DFT results

Within PBEsol, Mn2InP3 (P-6m2) (at 9 GPa) is found to have a density of states N(E) averaged over approximately EF ± 0.2 eV of 0.791 states/eV per atom. Sn3S5Se (#156) (at 1.5 GPa) was studied in r2SCAN+rVV10, where its volume equals 22.5 Å³ per atom. Within PBE, Ba4FeNiO8 (#7) is found to have a density of states N(E) averaged over approximately EF ± 0.4 eV of 0.336 states/eV per atom, a spin polarisation near the Fermi level of 51.32 % and a highest spin moment of any atom of 2.446 μ_B. ordered Ge0.5SiSn0.5C (#156) (+1.5% biaxial strain in the (0001) plane) was studied in optB88-vdW, where its density of states N(E) averaged over approximately EF ± 0.4 eV equals 0.091 states/eV per atom. ordered HgSe0.5Te0.5 (#47) was studied in PET-OMat-S (machine-learned potential), where its E_f equals 0.00 eV per atom. Within SevenNet-l3i5 (machine-learned potential), beta-WSi2 is found to have a volume of 13.7 Å³ per atom. Experimentally, WSi2 (I4/mmm) has a volume of 13.48 Å³/atom (diffraction). Within PBEsol, Ca2CuO2Cl2 (#139) (+2.4% shear strain between [110] and [001]) is found to have a density of states N(E) averaged over approximately EF ± 0.2 eV of 0.122 states/eV per atom, a strain energy per atom of 0.800 meV/atom and a shearing stress (τ) of 0.679 GPa. V4CN3 (#156) (-2.25% uniaxial strain along [11-20]) was studied in r2SCAN, where its density of states N(E) averaged over approximately EF ± 0.2 eV equals 0.622 states/eV per atom, its strain energy per atom equals 2.093 meV/atom and its uniaxial stress σ (positive in tension) equals -3.216 GPa. ordered Na0.5Li0.5MnS2 (#6) was studied in PBE (remark: doubtful), where its highest spin moment of any atom equals 3.427 μ_B. Within PBE, CaPd2As2 (#139) is found to have a volume of 19.5 Å³ per atom. Within TPSS, B2AlP2As (#156) (+2.4% uniaxial strain along [0001], other dimensions held) is found to have a strain energy per atom of 7.636 meV/atom and a uniaxial stress σ (positive in tension) of 6.568 GPa. Within PBEsol, Fe2Si3 (#116) (remark: doubtful: the gap is so narrow that the bands may be inverted) is found to have an electron effective mass of 2.04 mₑ. Within HSE06, LiNbO3 (#14) (-2.25% uniaxial strain along [100]) is found to have a calculated min. direct gap of 4.932 eV. As measured, unstrained LiNbO3 (R3c) has a smallest direct gap of 4.3 eV (single crystal, 298 K, direct transition). Within r2SCAN, cubic perovskite BaMoO3 (#221) (at 4 GPa) (remark: without LO-TO splitting) is found to have a highest Γ-point phonon frequency of 567 1/cm. Rb2KNbO8 (#121) was studied in PBEsol, where its volume equals 15.9 Å³ per atom. ordered GeS0.25Se0.5Te0.25 (#6) was studied in LDA (remark: doubtful), where its electron effective mass equals 0.33 mₑ. Within r2SCAN, ordered Sc0.6Ga0.2Al0.2N (#8) is found to have a lowest Γ-point phonon frequency excluding acoustic modes (imaginary reported as negative) of 76.34 1/cm, an average electronic part of the relative permittivity of 8.029 and a zero-frequency electronic refractive index (directional average) of 2.833. Within PET-OMat-S (machine-learned potential), CsEuGa4H4 (#10) is found to have a GH of 22.01 GPa and an E_VRH of 53.37 GPa. NaLaHf2O6 (#121) was studied in r2SCAN, where its orientationally averaged effective hole mass (harmonic average) equals 1.196 mₑ. Within PBEsol, β-Ge3N4 (#176) (+1.5% biaxial strain in the (0001) plane, other dimensions held) is found to have a calculated band gap Eg of 1.71 eV. Within PET-OMat-S (machine-learned potential), YNbO4 (#4) (-1% biaxial strain in the (001) plane) is found to have a volume of 12.3 Å³ per atom. Experiment gives unstrained YNbO4 (C2/c) a volume of 12.36 Å³/atom (diffraction). ordered Hf0.5Zr0.5GeO4 (#47) (-1% biaxial strain in the (001) plane) was studied in PBE, where its orientationally averaged effective hole mass (harmonic average) equals 2.157 mₑ, its strain energy per atom equals 3.888 meV/atom and its mean in-plane stress (negative in compression) equals -5.496 GPa. ordered CaZr0.5Ti0.5O3 (#87) was studied in r2SCAN (remark: doubtful: it includes the strain energy of another functional's geometry), where its E_f equals -3.50 eV per atom. A sheet of GaSe was studied in PBEsol (remark: without LO-TO splitting), where its highest Γ-point phonon frequency equals 306 1/cm. Within PBE, LiPO2 (#166) is found to have a C13 of 47.80 GPa, a C33 of 169.5 GPa, a C44 of 39.03 GPa, a Voigt-Reuss-Hill Poisson ratio ν_VRH of 0.285, an isotropic aggregate VP of 7.834 km/s and a polycrystalline transverse sound velocity of 4.294 km/s. FeNiTe2 (#164) was studied in PBEsol, where its mass density equals 8.954 g/cm3, its average nearest-neighbour interatomic distance equals 2.579 Å, its a equals 3.895 Å, its length of lattice vector c equals 5.219 Å and its average distance from the Fe site to its 8 nearest neighbors equals 2.579 Å. Within PBE, cubic perovskite CsHgF3 (#221) (-1% biaxial strain in the (001) plane) is found to have a volume of 20.2 Å³ per atom. Measurements on unstrained CsHgF3 (Pm-3m) find a volume of 19.09 Å³/atom (diffraction). Ca2GaTaN4 (#99) was studied in MACE-MPA-0+D3(BJ) (machine-learned potential), where its E_f equals -1.06 eV per atom. Within PET-OMAD-S (machine-learned potential), Ga3Al2BN6 (P3m1) is found to have a GH of 73.55 GPa, an E_VRH of 196.8 GPa, a C11 of 287.9 GPa, a C12 of 199.7 GPa, a C13 of 101.5 GPa and a C33 of 444.1 GPa. Within MS2, IrOS (#65) (remark: doubtful: it includes the strain energy of another functional's geometry) is found to have an E_f of -0.37 eV per atom. Within PET-OMAD-S (machine-learned potential), BAs (#194) is found to have a volume of 12.4 Å³ per atom. In experiments on BAs (F-43m), the volume is 13.63 Å³/atom (diffraction). Within PBE+U, Rb2CuNiF6 (Fm-3m) is found to have an a of 8.284 Å.